Simulation summary

Within GW (G0W0 from PBE), tetragonal HfO2 (space group P42/nmc) ((110) plane strained biaxially by -2%) is found to have a theoretical Eg (direct) of 6.286 eV. As measured, unstrained HfO2 (phase not stated) has a smallest direct gap of 5.9 eV.

Within HSEsol, trigonal ordered AlTe0.25Se0.5S0.25 (space group P3m1) (+2.25% shear, axes [1-100] and [0001]) is found to have a theoretical Eg (direct) of 2.021 eV.

Within HSE06 hybrid DFT, Sc2O2S (space group I4/mmm) is found to have a theoretical Eg (direct) of 3.486 eV.

Ruddlesden-Popper Ba3Zr2S7 (space group I4/mmm) ((001) plane strained biaxially by -0.8%) was studied in HSEsol, where its theoretical Eg (direct) equals 1.502 eV. In the lab, unstrained Ba3Zr2S7 (P42/mnm) shows a band gap of 1.28 eV (single crystal, 295 K, photoluminescence peak).

Within GW (G0W0 from PBE), monoclinic ordered Sn0.25Ge0.25Si0.5O2 (space group Pm) ((010) plane strained biaxially by +2%) is found to have a theoretical Eg (direct) of 3.751 eV.

Ca3AsBr3 (space group Pm-3m) (on the lattice of Ca3AsCl3) was studied in PBE0@PBE, where its theoretical Eg (direct) equals 3.060 eV.

Within GFN1-xTB (tight binding), monoclinic ordered WS1.25Se0.75 (space group Pm) ((001) plane strained biaxially by +1%) is found to have a theoretical Eg (direct) of 1.302 eV.

GeC3O8 (space group C2) (+1.5% biaxial strain in the (001) plane) was studied in r2SCAN meta-GGA, where its theoretical Eg (direct) equals 5.029 eV.

Within DFT (PBEsol), orthorhombic BaSrMgO3 (space group Imm2) is found to have a theoretical Eg (direct) of 1.534 eV.

monoclinic Y2O3 (space group C2/m) (constrained to the La2O3 lattice) was studied in HSE06@PBE, where its theoretical Eg (direct) equals 5.139 eV. When unstrained Y2O3 (Ia-3) is measured, the band gap is 5.8 eV.

Within GW (G0W0 from PBE), PbSnO3 (space group Amm2) is found to have a theoretical Eg (direct) of 3.656 eV. Experimentally, PbSnO3 (Fd-3m) has a band gap of 2.8 eV (powder, UV-vis diffuse reflectance).

tetragonal ordered Zr0.75Ti0.25O2 (space group I-42m) ((110) plane strained biaxially by -1%) was studied in vdW-DF-C09, where its theoretical Eg (direct) equals 3.421 eV.

monoclinic ordered GeS0.25Se0.75 (space group Pm) (uniaxial strain ε = +2.4% along [100]) was studied in HSE06@PBE, where its theoretical Eg (direct) equals 1.803 eV.

In3GaS4 (space group P3m1) (on the lattice of In3GaSe4) was studied in PBE+D3(BJ), where its theoretical Eg (direct) equals 0.485 eV.

Within GW (G0W0 from PBE), layered LiCoO2 (space group R-3m) is found to have a theoretical Eg (direct) of 1.878 eV.

Te2Ta2S9 (space group Fdd2) was studied in r2SCAN meta-GGA, where its theoretical Eg (direct) equals 1.164 eV.